formula	space group	method	atomic volume [A^3/atom]	measured
AsMn2	P-62m	DFT (PBE)	13.5	AsMn2 (P4/nmm): volume 14.86 Å³/atom (diffraction)